{"formula": "Co4NiGe10", "sg": "I4/mmm", "xc": "DFT (PBE)", "enthalpy of formation [eV per atom]": -0.07}
{"formula": "AlSc2N3", "sg": "Immm", "xc": "DFT (PBE)", "remark": "doubtful: it includes the strain energy of another functional's geometry", "enthalpy of formation [eV per atom]": -1.58}
{"formula": "tetragonal AgDyO2", "sg": "I41/amd, tetragonal", "xc": "r2SCAN meta-GGA", "enthalpy of formation [eV per atom]": -2.28}
{"formula": "orthorhombic ordered Hf0.5Ti0.5O2", "sg": "Cmmm, orthorhombic", "xc": "RPBE", "remark": "doubtful: it includes the strain energy of another functional's geometry", "enthalpy of formation [eV per atom]": -3.10, "measured": "HfTiO4 (orthorhombic alpha-PbO2 type, disordered, Pbcn): formation enthalpy -2034 kJ/mol (powder, 298 K, oxide-melt solution calorimetry with tabulated oxide enthalpies)"}
{"formula": "rhombohedral Ni2OS", "sg": "R-3m, rhombohedral", "xc": "DFT (PBE)", "enthalpy of formation [eV per atom]": -0.36}
{"formula": "tetragonal RbSrBr2I", "sg": "P4/mmm, tetragonal", "xc": "MS2", "remark": "doubtful: it includes the strain energy of another functional's geometry", "enthalpy of formation [eV per atom]": -2.02}
{"formula": "In3GaSe4", "sg": "P3m1", "xc": "PBE+D3(BJ)", "enthalpy of formation [eV per atom]": -0.48}
{"formula": "rhombohedral Ga2B2PSb3", "sg": "R3m, rhombohedral", "xc": "MACE-MPA-0 (machine-learned potential)", "enthalpy of formation [eV per atom]": 0.13}
{"formula": "α-silicon nitride", "xc": "PET-OMat-S+D3(BJ) (machine-learned potential)", "enthalpy of formation [eV per atom]": -1.28, "measured": "formation enthalpy -850.9 kJ/mol (α)"}
{"formula": "vacancy-ordered double perovskite Rb2TiCl6", "sg": "Fm-3m", "xc": "r2SCAN meta-GGA", "enthalpy of formation [eV per atom]": -2.12, "measured": "formation enthalpy -1767 kJ/mol"}
{"formula": "NaScHf2O6", "sg": "Amm2", "xc": "MACE-MPA-0+D3(BJ) (machine-learned potential)", "enthalpy of formation [eV per atom]": -3.30}
{"formula": "monoclinic Mo6C5", "sg": "C2/m, monoclinic", "xc": "r2SCAN meta-GGA", "remark": "doubtful: it includes the strain energy of another functional's geometry", "enthalpy of formation [eV per atom]": -0.01}
{"formula": "Ni2As2S3Se3", "sg": "R3", "xc": "r²SCAN+rVV10", "enthalpy of formation [eV per atom]": -0.16}
{"formula": "Ni3Sn2Bi2", "sg": "Cm", "xc": "MACE-MPA-0 (machine-learned potential)", "enthalpy of formation [eV per atom]": -0.09}
{"formula": "trigonal Ge2As2Te5", "sg": "P-3m1, trigonal", "case": "P-3m1 ordering, 0% unlike pairs", "xc": "DFT-LDA", "remark": "doubtful: it includes the strain energy of another functional's geometry", "enthalpy of formation [eV per atom]": -0.02}
{"formula": "rhombohedral Mg2Mn3AlSe8", "sg": "R-3m, rhombohedral", "xc": "r2SCAN meta-GGA", "remark": "doubtful: it includes the strain energy of another functional's geometry", "enthalpy of formation [eV per atom]": -0.96}
{"formula": "orthorhombic LaTaO4 (lanthanum tantalate)", "sg": "Pmn21, orthorhombic", "xc": "SevenNet-l3i5 (machine-learned potential)", "enthalpy of formation [eV per atom]": -3.09}
{"formula": "rhombohedral SnSi6C5Ge2", "sg": "R3m, rhombohedral", "xc": "SevenNet-0 (machine-learned potential)", "remark": "doubtful: it includes the strain energy of another functional's geometry", "enthalpy of formation [eV per atom]": 0.22}
{"formula": "monoclinic ordered Mg0.75Zn0.25S", "sg": "C2/m, monoclinic", "xc": "DFT (PBEsol)", "enthalpy of formation [eV per atom]": -1.24}
{"formula": "tetragonal ordered GeZr0.5Ti0.5O3", "sg": "I4mm, tetragonal", "xc": "SCAN", "remark": "doubtful: it includes the strain energy of another functional's geometry", "enthalpy of formation [eV per atom]": -2.43}
{"formula": "PbSiGe2", "sg": "P-4m2", "xc": "DFT (PBE)", "enthalpy of formation [eV per atom]": 0.21}
{"formula": "ScGa3Al2N6", "sg": "P3m1", "xc": "DFT (PBE)", "enthalpy of formation [eV per atom]": -0.97}
{"formula": "orthorhombic ordered Cd0.4Hg0.4Zn0.2S", "sg": "Imm2, orthorhombic", "xc": "DFT (PBEsol)", "enthalpy of formation [eV per atom]": -0.47}
{"formula": "rhombohedral MnCoPt4Al2", "sg": "R-3m, rhombohedral", "xc": "PET-OMat-S (machine-learned potential)", "enthalpy of formation [eV per atom]": -0.58}